magnesiocoulsonite (MgV2O4) by optB88-vdW (remark: not the ground state) => density of states N(E) averaged over approximately EF ± 0.4 eV 0.638 states/eV per atom, spin polarization ratio near the Fermi energy 72.61 %, maximum local spin moment 1.698 μ_B [experimental value: ordered moment 0.47 μB (for V, the component along c, at a low temperature, by neutron diffraction, on a single crystal)]
VTa3NbC5 in R3m by PBEsol => incompressibility 332 GPa
BaPdGeSi2 in I4mm, neutral Pd(Si) center, 45-atom cell, from the pure elements by SevenNet-0 (machine-learned potential) => formation energy E_f -0.66 eV
RaB2SnO6 in R-3, Pb(Sn) center, 1 in 7 by PBEsol (remark: doubtful: the cell isn't fully relaxed) => substitutional energy 2.75 eV
PdIrTe3 in Cmc21, (110) surface plane, 8.0 Å film by HSE06 (remark: doubtful: it includes the strain energy of another functional's geometry) => surface energy per unit area 0.65 J m-2
RhPd5 in P4/mmm, (110) surface plane, 5.8 Å film by r2SCAN => mean nearest-neighbor separation 2.690 Å, film thickness (nucleus to nucleus) 3.922 Å, minimum distance between any two atoms 2.627 Å
Cs3KAg2SbAs in Pm by r2SCAN => isotropic aggregate VS 1.202 km s⁻¹, θD^el 119.3 K
Be3Zn3SeTe5 in P3m1, I(Te) center (site 5 of 5), 1 in 15 by PBEsol => substitutional energy 1.24 eV
ε-InSe, isolated sheet, 1 layer by HSE06@PBE => calculated band-gap energy 2.30 eV [experimental value: InSe (P-6m2): optical gap 1.9 eV (film, 2 layers, 300 K, photoluminescence)]
Cs2ZnCl3F2 in Amm2 by SevenNet-l3i5 (machine-learned potential) => volume 29.4 Å³ per atom
ordered Sc0.5In0.5N in Pmc21, Zr(Sc) center, 1 in 8 by PBEsol (remark: doubtful) => substitutional energy 0.66 eV
RuIr3 in P4/mmm, Au substituting for Ir (next to 8 Ir and 4 Ru), 1 in 24 by HSEsol => density of states N(E) averaged over approximately EF ± 0.4 eV 0.731 states/eV per atom